Calculated properties

1. tetragonal La2RuVO6 in P4/mmm, at 2.5 GPa: DFT-PBE (remark: doubtful) mean density of states in a window of roughly ±0.2 eV centred on EF 0.485 states/eV per atom, maximum spin magnetic moment on a single atom 1.286 μB
2. zinc-blende SnGe: DFT (LDA) (remark: doubtful) mean density of states in a window of roughly ±0.2 eV centred on EF 0.057 states/eV per atom
3. orthorhombic ZrTa2TiSi4 in Pmm2: revPBE mean density of states in a window of roughly ±0.2 eV centred on EF 0.530 states/eV per atom
4. tetragonal Pb2CGe in P-4m2: PBEsol+SOC mean density of states in a window of roughly ±0.2 eV centred on EF 0.204 states/eV per atom
5. orthorhombic NbW3 in Cmmm: revTPSS mean density of states in a window of roughly ±0.2 eV centred on EF 0.392 states/eV per atom, average electron speed at the Fermi level 7.504 10⁵ m/s
6. hexagonal CoNi4Cu5 in P-6m2, (0001) plane strained biaxially by -2.25%, remaining dimensions unchanged: DFT-r2SCAN (remark: doubtful) mean density of states in a window of roughly ±0.2 eV centred on EF 1.004 states/eV per atom
7. hexagonal Rb2CdHfSe4 in P-6m2, (0001) plane strained biaxially by +1.5%, remaining dimensions unchanged: optB88-vdW (remark: doubtful) mean density of states in a window of roughly ±0.2 eV centred on EF 0.576 states/eV per atom
8. rock-salt HfC in Fm-3m: WC mean density of states in a window of roughly ±0.2 eV centred on EF 0.143 states/eV per atom, Voigt–Reuss–Hill shear modulus 191.0 GPa, VRH Young's modulus 458.8 GPa, C11 541.9 GPa, C12 113.0 GPa, C44 176.7 GPa; vs experiment: shear modulus = 179 GPa (ceramic, 298 K, self-bonded sintered compact), Young's modulus = 410 GPa (ceramic), C11 = 500 GPa, C12 = 114 GPa (B1 NaCl, 298 K), C44 = 180 GPa